Simulation summary

Al₃PSb₂ (I4̄m2), (001) biaxial strain, ε = -4.5% by r²SCAN -> V/N 24.9 Å^3/atom
In₄Al₂NP₅ (Pm) by rev-vdW-DF2 -> V/N 22.5 Å^3/atom
PtNi₂Si₄ (R3̄m), P = 3 GPa by BLYP -> V/N 14.4 Å^3/atom
Pb₂MgSnTe₄ (R3m) by PET-MAD-S 1.6 (machine-learned potential) -> V/N 32.2 Å^3/atom
Al₂Sc₂Zr (I4/mmm) by TM -> V/N 20.2 Å^3/atom
InAlP₂ (R3m), (112̄0) biaxial strain, ε = +2% by GFN1-xTB (tight binding) -> V/N 24.5 Å^3/atom
Ba2AgAs (R-3m) by PET-MAD-S 1.6 (machine-learned potential) -> V/N 39.0 Å^3/atom
Rb₂PdF₂Br₂ (Pmm2) by PBEsol -> V/N 27.1 Å^3/atom
SrMg₂N₂ (P3̄m1), (0001) biaxial strain, ε = +2% by vdW-DF -> V/N 15.8 Å^3/atom
BaAuSn3 (I4mm) by r²SCAN -> V/N 28.6 Å^3/atom [lab value: volume 27.75 Å³/atom (293 K, diffraction)]
Ta₂Ti₃CN₄ (P6̄m2) by BEEF-vdW (remark: doubtful) -> V/N 10.5 Å^3/atom
SnSiGe₅C (Pm) by PBEsol -> V/N 20.4 Å^3/atom
BaCaSe₂ (R3̄m) by LDA -> V/N 29.1 Å^3/atom
TiV₂SiC₄ (Pmm2) by r²SCAN-L -> V/N 11.6 Å^3/atom
HfSiO4 (I41/amd) by r²SCAN+rVV10 -> V/N 10.7 Å^3/atom [lab value: volume 10.73 Å³/atom (diffraction)]
Rb₂LaBiTe₂S₂ (P2/m) by r²SCAN+SOC -> V/N 35.7 Å^3/atom
Al₂BP₂As (P3m1), (101̄0) biaxial strain, ε = -1.5% by WC -> V/N 17.9 Å^3/atom
SrAgAsO₄ (Cmcm) by MACE-MPA-0 (machine-learned potential) -> V/N 15.9 Å^3/atom
Hg₂Al (P6₃mc) by PBEsol -> V/N 22.0 Å^3/atom
Mg₄PtCuGe₂ (P6̄m2) by PET-OMat-S (machine-learned potential) -> V/N 17.9 Å^3/atom
Sr₂Sc₃InO₈ (Cm) by r²SCAN -> V/N 12.8 Å^3/atom
SiBiTe₃ (R3̄) by PET-OMat-S+D3(BJ) (machine-learned potential) -> V/N 31.7 Å^3/atom
FrLuSe₂ (R3̄m), (101̄0) biaxial strain, ε = +1.6% by r²SCAN+SOC -> V/N 32.7 Å^3/atom
Cs₂AuCdI (P4/nmm), P = 2 GPa by PET-OMat-S (machine-learned potential) -> V/N 39.5 Å^3/atom
In₂BiSbS₆ (Pmn2₁), (100) biaxial strain, ε = -0.75% by r²SCAN -> V/N 24.3 Å^3/atom
SrHfCu₄Al₂ (P6̄m2) by MACE-MPA-0 (machine-learned potential) -> V/N 18.0 Å^3/atom
LaCu2Ga3 (P6/mmm), +0.8% biaxial strain in the (10-10) plane by PET-OMat-S (machine-learned potential) -> V/N 17.9 Å^3/atom
RuPdAs (P4/nmm) by HISS -> V/N 15.5 Å^3/atom
Ag₂HgGeS₂Te₂ (Fmm2) by HSE06 -> V/N 27.9 Å^3/atom
InAlBAs₃ (Pmn2₁) by PBEsol -> V/N 20.8 Å^3/atom
Ti₆CN₅ (P6̄m2) by r²SCAN -> V/N 9.9 Å^3/atom
Nb5W (Cmmm) by r²SCAN -> V/N 17.6 Å^3/atom